CuGeO3 (Pmma): theory against experiment

Density
- calculated, HSE: 4.64 g/cm³
- measured: 5.1 g/cm³ (300 K)
- measured: 5.11 g/cm³

Band gap
- calculated, HSE: 4.18 eV
- measured: 3.5 eV (optical gap, roughly, at an unstated temperature, from the absorption edge)

Volume
- calculated, HSE: 13.18 Å³/atom
- measured: 11.95 Å³/atom (diffraction)
- measured: 11.98 Å³/atom (diffraction)